Calculated properties

| compound | space group | system | method | remark | result | experiment |
|---|---|---|---|---|---|---|
| CuNb13O33 | C2/m | +1.5% biaxial strain in the (100) plane | PET-MAD-S 1.6 (machine-learned potential) | - | E(ε) − E(0) 5.052 meV per atom; direction-averaged in-plane stress σip (positive for tension) 3.764 GPa | - |
| MnFe2SiGe | P2/m | - | DFT (PBEsol) | - | V/N 12.3 Å^3/atom | - |
| NaMnAsO4 | I-4 | ++− spin pattern | DFT (r2SCAN) | - | max. atomic spin moment ms 4.452 μ_B; energy relative to the ferromagnetically initialized state -2.001 meV per Mn atom | - |
| TlNbO4 | P2/c | on the lattice of InNbO4 | DFT (PBEsol) | - | electron band mass 0.86 m_e | - |
| Fe4Pt4Ni | I4/mmm | - | EAM (force field) | - | elastic constant C44 84.40 GPa; Poisson's ratio from the Hill-averaged bulk and shear moduli 0.384; isotropic aggregate VP 4.145 km s⁻¹; transverse wave speed cT in a polycrystalline solid 1.796 km s⁻¹; Debye temperature ΘD from the average sound velocity 260.4 K | - |
| Ni6Au2SnPb11 | Pm | - | hybrid DFT (HSE06) | - | calculated energy gap 0.00 eV | - |
| PdSe2F2 | P-1 | - | M06-HF | - | calculated minimum direct band gap 5.538 eV | - |
| C8H7Cl4N2O2 | P21/m | at 4.5 GPa | r2SCAN+D3(BJ) | doubtful: the cell may not be fully relaxed | shortest H–neighbor distance in the first coordination shell 1.013 angstrom | - |
| Ba2AgAuIn | Imm2 | - | SCAN+rVV10 | doubtful: it includes the strain energy of another functional's geometry | ΔE vs. Pmmm order -4.644 meV per atom | - |
| FePt6Ag | P4/mmm | - | DFT (PBEsol) | doubtful | electronic DOS in a window of about ±0.2 eV centered on the Fermi energy 0.897 states/eV per atom; magnetocrystalline anisotropy energy E_MCA (positive favors an easy axis) 0.189 meV per atom; Ku 2.046 MJ/m³ | - |
| LiNiO2 | C2/c | - | DFT (r2SCAN) | - | V/N 8.9 Å^3/atom | - |
| AgInTe2 | P3m1 | - | DFT (PBEsol) | - | V/N 33.2 Å^3/atom | AgInTe2 (I-42d): volume 33.02 Å³/atom (diffraction) |
| YPd2Sn2 | I4/mmm | - | DFT (r2SCAN) | - | unit cell dimension a 4.495 angstrom; c-axis length 10.88 angstrom; density ρ 8.145 g/cm³; mean nearest-neighbour (NN) spacing 2.789 angstrom | - |
| Zn6SSe2Te3 | Pm | -3% biaxial strain in the (001) plane | Stillinger-Weber (force field) | - | E(ε) − E(0) 21.90 meV per atom; direction-averaged in-plane stress σip (positive for tension) -4.901 GPa | - |
| V3WTi2C6 | C2/m | - | DFT (r2SCAN) | - | electronic DOS in a window of about ±0.4 eV centered on the Fermi energy 0.410 states/eV per atom | - |
| Ba2Lu2O5 | Ima2 | - | SCAN | doubtful: it includes the strain energy of another functional's geometry | formation energy -3.43 eV/atom | - |
| InAlNSb | P3m1 | - | DFT (r2SCAN) | - | V/N 21.6 Å^3/atom | - |
| Ta2PdS6 | C2/m | +1% biaxial strain in the (100) plane | HSEsol | - | calculated energy gap 0.33 eV | Ta2PdS6 (C2/m): band gap 0.82 eV (nanostructure, 3 layers) |
| K2LiAg3V2O8 | P-4 | -1% isotropic strain within the (001) plane | hybrid DFT (HSE06) | - | calculated minimum direct band gap 3.251 eV | - |
| NbRu5RhAl5 | I-4m2 | - | SevenNet-l3i5 (machine-learned potential) | - | formation energy -0.74 eV/atom | - |
| C3HClTe3 | P21/c | at 6 GPa | DFT-LDA | - | electron band mass 0.69 m_e | - |
| MgGeF6 | P-31c | - | HSE06+BSE | - | EB of the lowest-lying direct exciton 2.586 eV; spectral position of the lowest-energy bright exciton 6.433 eV; strong optical absorption onset E_onset at 10 μm⁻¹ 6.303 eV; reflectance R at λ = 589 nm 3.869 %; index of refraction at 589 nm 1.490 | - |
| Cd5Hg2Te7 | R3m | - | MACE-MPA-0 (machine-learned potential) | - | V/N 36.9 Å^3/atom | - |
| CrCoPt2 | P4/mmm | +4.5% biaxial strain in the (001) plane | HSE12s | doubtful: it relaxed to a cell whose proportions differ from the given one's by over 8% | calculated energy gap 0.00 eV | - |
| Lu3O8 | P-62m | at the lattice parameters of U3O8 | DFT (r2SCAN) | - | electronic DOS in a window of about ±0.4 eV centered on the Fermi energy 1.670 states/eV per atom | - |
| SiC | P3m1 | +1.5% shear, axes [11-20] and [0001] | GFN1-xTB (tight binding) | doubtful | electron band mass 0.60 m_e | unstrained SiC (phase not stated): electron mass 0.6 m_e (mean value) |
| BaVMnP2 | I-4m2 | -2.25% isotropic strain within the (001) plane | hybrid DFT (HSE06) | doubtful | electronic DOS in a window of about ±0.2 eV centered on the Fermi energy 0.175 states/eV per atom; degree of spin polarisation around EF -81.37 %; max. atomic spin moment ms 3.708 μ_B | - |
| Nb3GaN | Cmcm | +1.6% biaxial strain in the (001) plane | MACE-MPA-0 (machine-learned potential) | - | V/N 14.7 Å^3/atom | - |
| AlMo2Mn | F-43m | - | DFT (PBEsol) | not the ground state | V/N 14.0 Å^3/atom | - |
| Os3Ge | P6_3/mmc | - | TASK | - | electronic DOS in a window of about ±0.2 eV centered on the Fermi energy 1.026 states/eV per atom | - |
| Ag3AsS4 | I-42m | - | PET-OMAD-S (machine-learned potential) | - | V/N 21.9 Å^3/atom | Ag3AsS4 (Pmn21): volume 22.33 Å³/atom (diffraction) |
| MgPd2Ag | Fm-3m | - | hybrid DFT (HSE06) | - | formation energy -0.57 eV/atom | - |